formula; symmetry; system; functional; remark; result; experimental value
SrLaFe2O6; P4/mmm, no. 123; -; optB88-vdW; -; "density of electronic states g(E) within roughly 0.2 eV on either side of the Fermi level 0.310 states/eV per atom; spin polarization near EF -49.44 %; maximum local spin moment 2.691 μ_B"; -
ordered Sn0.25Ge0.75O2; Cmmm, no. 65; -4.5% [001] uniaxial strain; PET-MAD-S 1.6 (machine-learned potential); -; cell volume per atom 9.9 Å³/atom; -
MnCo; R-3m; +2% uniaxial strain along [11-20], other dimensions held; PBE; doubtful; net spin moment 0.42 μB/atom; -
PtZn; P6_3/mmc, no. 194; -; PBEsol; -; cell volume per atom 16.5 Å³/atom; PtZn (P4/mmm): volume 14.40 Å³/atom (diffraction)
CoFe; Cmmm; -; PBE; -; "density of electronic states g(E) within roughly 0.2 eV on either side of the Fermi level 0.834 states/eV per atom; Fermi-surface average of vF 3.791 10⁵ m/s; spin polarization near EF -63.33 %; maximum local spin moment 2.581 μ_B"; Fe0.5Co0.5 (B2, Pm-3m): ordered moment 3 μB (for Fe, ordered alloy, approximate value, polarised neutron diffraction)
ZrWSe4; Pc, no. 7; -; GFN1-xTB (tight binding); doubtful: it relaxed to a cell whose proportions differ from the given one's by over 8%; cell volume per atom 21.3 Å³/atom; -
TaWS2Se2; P-6m2, no. 187; biaxially strained by +1.5% in the (0001) plane; r2SCAN+D3(BJ); -; "density of electronic states g(E) within roughly 0.2 eV on either side of the Fermi level 0.423 states/eV per atom; energy relative to the unstrained structure 6.979 meV per atom; average in-plane stress (σxx + σyy)/2 (tensile > 0) 3.693 GPa"; -
GaAlO3; R32, no. 155; -; r2SCAN; -; calculated bandgap energy 4.78 eV; GaAlO3 (alloy, R-3c): band gap 6.45 eV (film, XPS energy-loss onset)
ordered In0.5Al0.5Sb; P3m1, no. 156; -; r2SCAN+D3(BJ); -; "isotropic shear modulus μ (Hill approximation) 26.79 GPa; Hill-averaged Young's modulus 68.48 GPa; elastic modulus C11 90.95 GPa; elastic modulus C12 36.39 GPa; elastic modulus C13 25.45 GPa"; -
orthorhombic SiSe2; Ibam; -0.5% biaxial strain in the (100) plane; r2SCAN+D3(BJ); -; "hole effective mass (harmonic mean over directions) 1.299 mₑ; energy relative to the unstrained structure 0.292 meV per atom; average in-plane stress (σxx + σyy)/2 (tensile > 0) -0.302 GPa"; -
KAg2BN2; I4/mmm; -; PBE; -; cell volume per atom 15.5 Å³/atom; -
CdMn4S5; R-3m, no. 166; +1.5% biaxial strain in (0001), no Poisson relaxation; MACE-MPA-0 (machine-learned potential); -; "energy relative to the unstrained structure 2.851 meV per atom; average in-plane stress (σxx + σyy)/2 (tensile > 0) 1.697 GPa"; -
B2CSe; P3m1, no. 156; in the unit cell of B2CS; rev-vdW-DF2; -; "mean NN distance 1.715 Å; average distance from the Se site to its 3 nearest neighbors 1.970 Å"; -
GeSe2; -; sheet; PBEsol; -; vacuum work function 5.55 eV; -
Fe4PtNi5; P2/m; -; SevenNet-0 (machine-learned potential); without LO-TO splitting; ω_max(Γ) 277 cm-1; -
ZrO2; P4_2/nmc, no. 137; +1% [100] uniaxial strain; PBEsol; -; "energy relative to the unstrained structure 0.744 meV per atom; uniaxial stress (tension positive) 2.317 GPa"; -